DFT results

Q: What does SevenNet-l3i5 (machine-learned potential) give for Al2Nb3Ti3C4 in P3m1, No. 156 (remark: without LO-TO splitting)?
A: The highest optical phonon frequency at Γ is 655 cm⁻¹.

Task: estimate the PET-OMat-S (machine-learned potential) result for BaTaIr6Si4 in P6/mmm (remark: without LO-TO splitting).
Answer: highest optical phonon frequency at Γ 520 cm⁻¹

Q: What does DFT (r2SCAN) give for rock-salt ScSe in Fm-3m (+1.6% uniaxial strain along [111]) (remark: without LO-TO splitting)?
A: The highest optical phonon frequency at Γ is 236 cm⁻¹.

Task: estimate the revPBE result for ordered Si0.5Ge0.5 in Fm-3m, No. 225 (remark: without LO-TO splitting).
Answer: highest optical phonon frequency at Γ 188 cm⁻¹
Experimentally, Si0.5Ge0.5 (diamond-type random alloy, Fd-3m) has a highest zone-centre phonon of 490 cm⁻¹ (film, 300 K, Raman scattering).